Q: What does LDA give for ordered Hf2CrZn0.5Cd0.5 (Pmmm) (1/1 SL) (remark: doubtful: it includes the strain energy of another functional's geometry)?
A: The formation energy per atom is 0.00 eV per atom.

Q: What does LDA give for ordered Cr2As0.5P0.5 (P4/mmm) (1/1 SL) (remark: not the ground state)?
A: The formation energy per atom is 0.16 eV per atom.

Q: What does PBEsol give for TiMn2B (Cmcm)?
A: The formation energy per atom is -0.56 eV per atom.

Q: What does BEEF-vdW give for ordered HfTaIn0.5Ga0.5 (P2/c) (2/2 SL)?
A: The near-Fermi-level density of states (DOS, window half-width ≈ 0.4 eV) is 0.696 states/eV per atom.

Task: estimate the r2SCAN+D4 result for RbAlBiH (R3m).
Answer: calculated band-gap energy 1.06 eV

Q: What does LDA give for Mo2IrCo (P4/mmm)?
A: The near-Fermi-level density of states (DOS, window half-width ≈ 0.4 eV) is 0.744 states/eV per atom.

Q: What does r2SCAN give for MoPt2-type VPt2?
A: The unit-cell parameter a is 2.720 Å, the b is 3.795 Å, the c-axis length is 8.370 Å, the ρ_calc is 16.95 g cm⁻³, the average nearest-neighbor distance is 2.688 Å and the mean Pt–neighbor distance (12 nearest neighbors) is 2.737 Å.
As measured, it has a = 2.724, b = 8.302 Å (X-ray powder diffraction, on the paper's own axes).

Task: estimate the r2SCAN result for Sc6AsPS4 (Pmmn) (2/2 SL).
Answer: mean P–neighbor distance (6 nearest neighbors) 2.604 Å

Task: estimate the PET-OMat-S (machine-learned potential) result for NiC (Cmcm).
Answer: formation energy per atom 0.55 eV per atom

Q: What does PBEsol give for GdErB3C2 (Pmmm) (2/2 SL)?
A: The formation energy per atom is -0.51 eV per atom.

Q: What does r2SCAN give for TaRhCoCd (I-4m2) (remark: doubtful: it includes the strain energy of another functional's geometry)?
A: The formation energy per atom is -0.10 eV per atom.

Task: estimate the PBEsol result for rutile SnO2 (P42/mnm).
Answer: average volume per atom 12.2 Å^3/atom
In experiments on SnO2 (P42/mnm), the volume is 11.92 Å³/atom (diffraction).

Q: What does PET-OMAD-S (machine-learned potential) give for Hf2Zr2C (P4/mmm) (1 + 1 superlattice)?
A: The formation energy per atom is -0.31 eV per atom.

Task: estimate the HSE12s result for YNi2SiGe (P4/nmm) (1/1 SL).
Answer: average volume per atom 15.1 Å^3/atom

Q: What does r2SCAN give for Pt2Ag (P-3m1)?
A: The incompressibility is 208 GPa.

Task: estimate the r2SCAN result for ordered SrYAgSe0.5S0.5Te2 (Amm2).
Answer: ρ_calc 5.759 g cm⁻³, average nearest-neighbor distance 2.797 Å, unit-cell parameter a 10.76 Å, b 4.384 Å, c-axis length 14.56 Å and mean Ag–neighbor distance (4 nearest neighbors) 2.698 Å

Task: estimate the r2SCAN result for LuScSe4 (P4mm) (3/3 SL).
Answer: formation energy per atom -1.54 eV per atom

Task: estimate the PBEsol result for ordered CaCuAs0.5Sb0.5 (Pmma).
Answer: average volume per atom 21.1 Å^3/atom

Task: estimate the HSE06 result for MgCdZn2Se4 (Pmm2).
Answer: average electron effective mass 0.15 m_e

Q: What does HSE06 give for TiGeO4 (I41/amd)?
A: The ρ_calc is 4.919 g cm⁻³, the average nearest-neighbor distance is 1.769 Å, the unit-cell parameter a is 6.311 Å, the c-axis length is 6.256 Å and the mean Ti–neighbor distance (8 nearest neighbors) is 2.115 Å.

Task: estimate the HSE06 result for FrKAgAuTe2 (P-3m1) (2 + 2 superlattice).
Answer: calculated band-gap energy 0.23 eV

Q: What does r2SCAN give for ordered InTe0.5Se0.5 (R3m)?
A: The average volume per atom is 28.4 Å^3/atom.

Task: estimate the PBEsol result for ordered TiTa0.5Nb0.5 (P21/m) (2/2 SL).
Answer: near-Fermi-level density of states (DOS, window half-width ≈ 0.4 eV) 1.492 states/eV per atom, modulus of rigidity (Hill average) 33.04 GPa, Young's modulus (Voigt–Reuss–Hill average) 92.30 GPa, ν_VRH 0.397, polycrystalline longitudinal elastic wave velocity vl 4.630 km s⁻¹ and transverse wave speed cT in a polycrystalline solid 1.915 km s⁻¹

Task: estimate the r2SCAN result for SrPbH2O2ClBr (P3m1) (1/1 SL).
Answer: energy at which optical absorption first reaches 10 per micrometre 4.505 eV, reflectance R at λ = 589 nm 10.62 %, refractive index at 589 nm 1.967, optical constant k at λ = 589 nm 0.000, refractive index at 193 nm 2.080 and optical constant k at λ = 193 nm 0.932